First-principles data

| Compound | Space group | System | Functional | Remark | Result | experiment |
|---|---|---|---|---|---|---|
| (11-20)-oriented CoMn surface | P-6m2 | 6.1 Å thick film | DFT-PBEsol | doubtful | E_vac − EF 4.5 eV | - |
| (10-10)-oriented Ga2InNi6Mn3 surface | P-3m1 | 10.8 Å thick film | DFT-PBE | - | magnetization M 1.1 μB/atom | - |
| 2H-MoTe2 | P63/mmc | - | rev-vdW-DF2 | - | CBM effective mass 0.49 m₀ | - |
| α-MgH2 | P4_2/mnm | - | DFT (r2SCAN) | - | cell parameter a 4.484 Å; lattice constant c 2.997 Å; mass per unit volume 1.451 g/cm^3; mean nearest-neighbour (NN) spacing 1.932 Å; minimum atomic pair distance r_min 1.932 Å | a = 4.517, c = 3.02 Å (tetragonal), density 1.45 g/cm³ (tetragonal, 298 K) |
| GeSeS | I2_12_12_1 | - | PW91 | - | CBM effective mass 0.52 m₀ | - |
| Mo2WSi6 | Immm | - | MACE-MPA-0 (machine-learned potential) | - | arithmetic mean of the Voigt and Reuss shear moduli 184.1 GPa; Hill Young's modulus EH 449.4 GPa | - |
| AlGa4PAs4 | Cm | neutral antisite phosphorus on the arsenic sublattice (site 4 of 4), 30-atom cell, μi = μi(pure element) | DFT-PBEsol | - | E_form -0.2 eV | - |
| BaBiO2Cl | Cmcm | (100) surface, 11.6 Å film | DFT (LDA) | - | mean nearest-neighbour (NN) spacing 2.402 Å; z_max − z_min of the slab's atomic positions 11.85 Å; minimum atomic pair distance r_min 2.056 Å | - |
| B2 RhFe | Pm-3m | substitutional manganese on the iron site, 25% Mn doping | DFT (LDA) | - | density of electronic states g(E) within roughly 0.4 eV on either side of the Fermi level 1.124 states/eV per atom; degree of spin polarisation around EF -29.77 %; total spin magnetic moment of the cell 16.7 Bohr magnetons; largest on-site spin moment 3.420 Bohr magnetons | - |
| orthorhombic tridymite (SiO2) | C222_1 | (110) surface, 4.3 Å thick film | HSE06@PBE | - | valence band maximum below the vacuum level 9.8 eV | SiO2 (amorphous): ionisation energy 9.4 eV |
| Bi2Te2Se | R-3m | 2D sheet, number of layers: 2 | WC | - | computed energy band gap 0.5 eV | bulk Bi2Te2Se (kawazulite, rhombohedral tetradymite-type, R-3m): band gap 0.3 eV (single crystal, 295 K, infrared reflectance with Kramers-Kronig analysis) |
| (100)-oriented Li3SbO4 surface | I4/mmm | 10.4 Å thick film | DFT-PBEsol | - | mean nearest-neighbour (NN) spacing 1.980 Å; z_max − z_min of the slab's atomic positions 8.907 Å; minimum atomic pair distance r_min 1.881 Å | - |